Simulation summary

[CHGNet 0.3.0 (machine-learned potential)] VNbO₄ in P4̄2₁m, -0.8% biaxial strain parallel to (110): volume per atom = 11.4 A^3/atom
[PBE+D3(BJ)] In2Ga2SSe3 in P3m1, +1.5% biaxial strain in the (0001) plane: volume per atom = 26.7 A^3/atom
[MACE-MPA-0 (machine-learned potential)] Ba₃HfTi₂O₉ in Amm2, +2% uniaxial deformation along [001]: volume per atom = 14.1 A^3/atom
[DFT (PBE)] Cu2InAlS4 in P-3m1: volume per atom = 21.2 A^3/atom
[DFT (PBE)] CsLiCaF4 in P4/mmm: volume per atom = 21.0 A^3/atom
[CHGNet 0.3.0 (machine-learned potential)] TaGe₂ (tantalum digermanide) in P6₂22, +1.5% biaxial strain parallel to (0001): volume per atom = 16.7 A^3/atom [experiment: unstrained TaGe2 (P6222): volume 15.79 Å³/atom (diffraction)]
[WC] Zr₆AlSiC₄ in P6̄m2: volume per atom = 15.3 A^3/atom
[PBE+U] Li4TiV3O10 in P-4m2: volume per atom = 11.4 A^3/atom
[DFT (PBEsol)] La₂WO₆ in P2₁2₁2₁, +1% uniaxial deformation along [010]: volume per atom = 14.6 A^3/atom [experiment: unstrained La2WO6 (Pmn21): volume 15.04 Å³/atom (298 K, diffraction)]
[DFT (PBEsol)] YGaN₂ in P3m1: volume per atom = 14.7 A^3/atom
[PBE+D3] oldhamite (calcium sulfide): volume per atom = 22.9 A^3/atom [experiment: volume 23.03 Å³/atom (diffraction)]
[DFT (PBEsol)] PtSi (platinum silicide) in F4̄3m: volume per atom = 19.4 A^3/atom [experiment: PtSi (Pnma): volume 14.95 Å³/atom (diffraction)]
[DFT-LDA] ordered Sn₀.₂₅Si₀.₇₅ in R3m: volume per atom = 22.6 A^3/atom
[MACE-MPA-0 (machine-learned potential)] Nb₅Si₃ (pentaniobium trisilicide) in P6₃/mcm: volume per atom = 16.3 A^3/atom [experiment: Nb5Si3 (I4/mcm): volume 16.03 Å³/atom (diffraction)]
[DFT (PBEsol)] ordered KLi₄Ta₀.₅Nb₀.₅O₅ in P1: volume per atom = 10.8 A^3/atom
[DFT (PBE)] SnSi₂Ge₃ in P3m1, at a pressure of 1 GPa: volume per atom = 24.2 A^3/atom
[SevenNet-0 (machine-learned potential)] ordered Ga₀.₅Al₀.₅N in P4/mmm, -1.6% biaxial strain parallel to (001): volume per atom = 8.9 A^3/atom
[DFT (r2SCAN)] wurtzite indium nitride, -1.5% biaxial strain parallel to (101̄0): volume per atom = 15.4 A^3/atom [experiment: unstrained InN (P63mc): volume 15.39 Å³/atom (diffraction)]
[DFT (PBE)] Cs₄GaNbBr₁₂ in R3̄m: volume per atom = 39.3 A^3/atom
[PET-OMat-S (machine-learned potential)] half-Heusler MgCuSn: volume per atom = 20.2 A^3/atom [experiment: volume 20.09 Å³/atom (diffraction)]
[PET-OMat-S (machine-learned potential)] AgAlTe2 in I-42d, -0.8% biaxial strain in the (001) plane: volume per atom = 31.3 A^3/atom [experiment: unstrained AgAlTe2 (I-42d): volume 29.31 Å³/atom (diffraction)]
[TPSS] Ni in Fm-3m: volume per atom = 10.5 A^3/atom [experiment: volume 10.94 Å³/atom (293 K, diffraction)]
[DFT (PBEsol)] RuIrCuAl in P4mm: volume per atom = 13.0 A^3/atom
[PBE+D3(BJ)] LiSbO2 in P3m1: volume per atom = 15.0 A^3/atom